Computed values

Crystal  Space group  System  Theory  Remark  Result  experimental value
TbPO₄  I4₁/amd, tetragonal  -  revPBE  -  unit cell dimension a 7.073 angstrom; lattice parameter c 6.104 angstrom  a = 6.932, c = 6.061 Å (xenotime, single crystal, single-crystal X-ray diffraction)
B1 HoN  -  at the r2SCAN geometry  r2SCANh  4f levels left out  calculated minimum direct energy gap 1.38 eV  HoN (Fm-3m): smallest direct gap = 1.48 eV (film, optical spectroscopy)
PbRh  P6/mmm, hexagonal  -  DFT (LDA)  -  V/N 20.1 Å³ per atom  volume = 20.61 Å³/atom (diffraction)
NbSmO₄  C2/c, monoclinic  -  r2SCAN+D3  -  clamped-ion dielectric permittivity ε(∞) 4.48  -